{"compound": "LaNiSb (lanthanum nickel antimonide)", "space_group": "P6₃/mmc, no. 194", "system": "(11-20) slab, slab thickness = 10.9 Å", "method": "MS-PBEl", "E_vac − EF [eV]": 3.53}
{"compound": "CaGe₂O₅", "space_group": "P-1, no. 2", "system": "Se replacing O (site 3 of 5), with 5% selenium", "method": "HSE06", "theoretical max. energy gap near EF [eV]": 3.677, "theoretical energy gap between occupied and unoccupied states [eV]": 3.677}
{"compound": "Ba2SbAs", "space_group": "Cm", "method": "vdW-DF-cx", "remark": "doubtful: it includes the strain energy of another functional's geometry", "ΔH_mix relative to BaSb (C2/m) and BaAs (C2/m) [meV/atom]": 21.88}
{"compound": "Hf-Rh-Al compound Hf₂RhAl₃", "space_group": "R-3m, no. 166", "system": "neutral Al-on-Rh antisite, 24-atom cell, μi = μi(pure element)", "method": "PET-MAD-S 1.6 (machine-learned potential)", "formation energy E_f [eV]": 1.20}
{"compound": "SbP₃", "space_group": "R3, no. 146", "method": "HSE06", "volume per atom [Å3/atom]": 22.7}
{"compound": "LaZn₂As₂ (lanthanum zinc arsenide)", "system": "(10-11)-oriented film, ~10 Å thick, indexed on the ordered crystal's axes", "method": "GGA-PBEsol", "average DOS within approximately ±0.2 eV of the Fermi level [states/eV per atom]": 0.418}
{"compound": "Cd₂HgZnS₄ (cadmium mercury zinc sulfide)", "space_group": "Pm, no. 6", "system": "Cu replacing Hg, 1 of 4 replaced", "method": "GGA-PBEsol", "remark": "doubtful", "net magnetic moment of the simulation cell (spin only) [μB]": 0.400, "maximum spin magnetic moment on a single atom [μB]": 0.117}
{"compound": "Co-Pt-Ni compound CoPt₄Ni", "space_group": "P4/mmm, no. 123", "system": "(1 1 0) slab, slab thickness = 5.7 Å", "method": "r²SCAN", "remark": "doubtful", "E_vac − EF [eV]": 5.35}
{"compound": "Zr-Ag-Al compound ZrAgAl", "space_group": "P6₃/mmc, no. 194", "system": "(11-20) slab, slab thickness = 4.5 Å", "method": "r2SCAN+rVV10", "remark": "doubtful: it includes the strain energy of another functional's geometry", "surface energy [J m-2]": 1.64}
{"compound": "Ba₇LaBi₂Se₄ (barium lanthanum bismuth selenide)", "space_group": "P1, no. 1", "system": "pair in the far arrangement", "method": "GGA-PBEsol", "average DOS within approximately ±0.4 eV of the Fermi level [states/eV per atom]": 0.745, "pair interaction energy (negative = attractive) [eV]": -0.086}
{"compound": "magnesium silicide (Mg₂Si)", "space_group": "Fm-3m, no. 225", "system": "Zr replacing Mg, 1 of 32 replaced", "method": "GGA-PBEsol", "remark": "doubtful", "net magnetic moment of the simulation cell (spin only) [μB]": 0.143, "maximum spin magnetic moment on a single atom [μB]": 0.021}
{"compound": "CuAg3Ga2Al2Te8", "space_group": "C2", "method": "HSE06", "ρ [g/cm^3]": 5.565, "mean NN distance [Å]": 2.653, "lattice constant a [Å]": 8.620, "b-axis length [Å]": 12.86, "c [Å]": 8.622, "cell angle beta (conventional cell) [degrees]": 90.00}
{"compound": "Ta2NbAl9", "space_group": "I4/mmm", "system": "Fe substituting for Al (site 4 of 4), 1 in 36", "method": "HSE06", "substitutional energy [eV]": 0.84}
{"compound": "CsHgTlCl6", "space_group": "P312", "system": "(11-20) surface, 13.7 Å film", "method": "r2SCAN+rVV10", "EA [eV]": 4.87}
{"compound": "TiNbTa4Ni2Al16", "space_group": "Fmm2", "method": "SevenNet-0 (machine-learned potential)", "speed of sound (shear waves, polycrystal) [km/s]": 2.226, "θD from elastic constants [K]": 300.0}
{"compound": "NbV₃O₁₀ (niobium vanadium oxide)", "space_group": "Pm, no. 6", "method": "GGA-PBEsol", "remark": "doubtful: it relaxed to a cell whose proportions differ from the given one's by over 8%", "Voigt–Reuss–Hill shear modulus [GPa]": 42.96, "Young's modulus (Voigt–Reuss–Hill average) [GPa]": 112.7, "VRH Poisson's ratio": 0.312}
{"compound": "Zr-Al compound Zr₅Al₃", "space_group": "I4/mcm, no. 140", "system": "(1 0 1) slab, slab thickness = 9.6 Å", "method": "GGA-PBEsol", "E_vac − EF [eV]": 3.83, "expt.": "Zr5Al3 (phase not stated): work function = 3 eV (1550 K, approximate)"}
{"compound": "Ti3Ir2Si3", "space_group": "Cmcm", "method": "vdW-DF-cx", "average DOS within approximately ±0.4 eV of the Fermi level [states/eV per atom]": 0.661}
{"compound": "Sc-Ag-Zn compound ScAg₂Zn", "space_group": "P4mm, no. 99", "system": "neutral missing Sc atom, supercell of 32 atoms", "method": "r²SCAN", "average DOS within approximately ±0.4 eV of the Fermi level [states/eV per atom]": 0.531}
{"compound": "Ca₃LaGe₂ (calcium lanthanum germanide)", "space_group": "Pmc2₁, no. 26", "method": "GGA-PBEsol", "softest optical mode frequency at q = 0 (negative if unstable) [1/cm]": 63.85}
{"compound": "Sr-Ir-In compound SrIrIn₂", "space_group": "Cmcm, no. 63", "system": "(0 0 1) slab, slab thickness = 12.1 Å", "method": "r2SCAN+SOC", "average DOS within approximately ±0.2 eV of the Fermi level [states/eV per atom]": 0.570}
{"compound": "MgMnTeSe", "space_group": "Pmm2", "method": "GGA-PBEsol", "volume per atom [Å3/atom]": 28.4}
{"compound": "La-Au-Ag compound La₃AuAg₃", "space_group": "Imm2, no. 44", "system": "(1 0 0) slab, slab thickness = 7.4 Å", "method": "GGA-PBEsol", "average DOS within approximately ±0.2 eV of the Fermi level [states/eV per atom]": 0.870}
{"compound": "Pt-Ni-Cu compound PtNi₄Cu₄", "space_group": "I4/mmm, no. 139", "method": "HSE06", "remark": "doubtful: it includes the strain energy of another functional's geometry", "formation energy from the elements [eV atom⁻¹]": 0.08}
{"compound": "Ti-Ni-Al compound TiNi₂Al", "space_group": "Fm-3m, no. 225", "method": "r²SCAN", "lattice constant a [Å]": 5.847, "ρ [g/cm^3]": 6.387, "mean NN distance [Å]": 2.532, "shortest interatomic distance [Å]": 2.532, "expt.": "a = 5.895 Å (Heusler, fully ordered, Guinier X-ray powder diffraction), density = 6.38 g/cm³ (DO3)"}
{"compound": "Ti-Ta-Nb compound TiTa₂Nb₂", "space_group": "C2/m, no. 12", "system": "(1 0 0) slab, slab thickness = 20.0 Å", "method": "HSE06", "E_vac − EF [eV]": 3.78}
{"compound": "B1 yttrium nitride", "system": "Lu replacing Y, 1 of 16 replaced", "method": "HSE06", "theoretical max. energy gap near EF [eV]": 1.103, "theoretical energy gap between occupied and unoccupied states [eV]": 1.103, "expt.": "undoped YN (Fm-3m): band gap = 1.5 eV"}
{"compound": "Ti2NbRh3", "space_group": "P4/mmm", "system": "neutral Rh-on-Ti antisite, 24-atom cell", "method": "r²SCAN", "average DOS within approximately ±0.4 eV of the Fermi level [states/eV per atom]": 0.757}
{"compound": "Cr-Mo-Au compound CrMo₂Au₁₂", "space_group": "I4/m, no. 87", "method": "r²SCAN", "average DOS within approximately ±0.4 eV of the Fermi level [states/eV per atom]": 0.554, "spin polarization near EF [%]": 50.37, "maximum spin magnetic moment on a single atom [μB]": 3.881, "ΔH_mix relative to CrAu₄ (I4/m) and MoAu₄ (I4/m) [meV/atom]": -51.40}
{"compound": "Rh-Co compound Rh₄Co₅", "space_group": "I4/mmm, no. 139", "system": "(1 1 0) slab, slab thickness = 10.8 Å", "method": "HSE06", "remark": "doubtful: it includes the strain energy of another functional's geometry", "surface energy [J m-2]": 1.84}
{"compound": "Li₂BaCaP₂ (lithium barium calcium phosphide)", "space_group": "P-3m1, no. 164", "method": "GGA-PBEsol", "formation energy from the elements [eV atom⁻¹]": -1.01}
{"compound": "hexagonal GeSb4Te7", "space_group": "P-3m1", "system": "Ta substituting for Sb (site 2 of 2), 1 in 12", "method": "r2SCAN50", "net magnetic moment of the simulation cell (spin only) [μB]": 2, "maximum spin magnetic moment on a single atom [μB]": 1.557}